DFT results

VTiNbS6 (Cm), -2.25% uniaxial strain along [010], other dimensions held by rev-vdW-DF2 => total magnetic moment per atom 0.18 Bohr magnetons per atom
V5Ru4Co (P4/mmm), -2.25% (001) biaxial strain by DFT (PBEsol) => total magnetic moment per atom 0.22 Bohr magnetons per atom
Y2TiPd6 (P6/mmm), in the unit cell of Y2TiCu6 by HISS => electronic density of states near the Fermi level (within about 0.2 eV) 0.378 states/eV per atom, spin polarization near the Fermi level 19.56 %, max. atomic spin moment m_s 1.242 μ_B
NbTe4 (niobium tetratelluride) (P4/mcc), under uniaxial strain of +0.75% in the [001] direction by TM => volume 28.8 Å^3/atom; vs expt.: unstrained NbTe4 (P4/mcc): volume = 27.67 Å³/atom (diffraction)